(110)-oriented orthorhombic IrTi₃O surface (No. 63), d_slab = 8.6 Å / HSE12s / computed band gap 0.0 eV
orthorhombic VCuK₂S₄ (No. 70) / DFT (r2SCAN) / computed band gap 1.4 eV
cubic BiNiSe (No. 198) / PBEsol+DMFT / computed band gap 0.0 eV
CsK2Au2, (100) film, about 10 Å thick (on the ordered crystal's own axes) / DFT-PBEsol / computed band gap 0.0 eV
tetragonal Al₃Ga₂Hf (No. 115) / hybrid DFT (HSE06) / computed band gap 0.0 eV
(110)-oriented monoclinic TiRb₂Br₄I₂ surface (No. 12), d_slab = 12.4 Å / hybrid DFT (HSE06) / computed band gap 2.4 eV
Fe2Ni5 (C2/c), (110) surface, 8.0 Å film / r²SCAN+rVV10 / computed band gap 0.0 eV
monoclinic Ni₂Pd₂Ru₄Si₇Ge (No. 8) / hybrid DFT (HSE06) / computed band gap 0.0 eV
tetragonal Ti₃Sb (No. 140) / DFT-PBEsol / computed band gap 0.0 eV; vs experimental value: Ti3Sb (Pm-3n): band gap 0 eV (a metal, no gap)
Ca4GeS5, (100) film, about 9 Å thick (on the ordered crystal's own axes) / DFT (r2SCAN) / computed band gap 2.5 eV
Zr4NiGa (P4/mcc), (101) surface, 6.1 Å film / hybrid DFT (HSE06) / computed band gap 0.0 eV
(110)-oriented α-ZrSi surface, d_slab = 9.9 Å / r²SCAN+SOC / computed band gap 0.0 eV; vs experimental value: bulk ZrSi (B27, Pnma): band gap 0 eV (metallic, no gap)
tetragonal Co₅Rh₄ (No. 139) / HISS / computed band gap 0.0 eV
(10-10)-oriented hexagonal FeTiP surface (No. 189), d_slab = 5.1 Å / hybrid DFT (HSE06) / computed band gap 0.0 eV
rhombohedral Ga₃Pt₃Sc (No. 148) / hybrid DFT (HSE06) / computed band gap 0.0 eV
(110)-oriented tetragonal Ag₄CoSc₅ surface (No. 123), d_slab = 6.9 Å / hybrid DFT (HSE06) / computed band gap 0.0 eV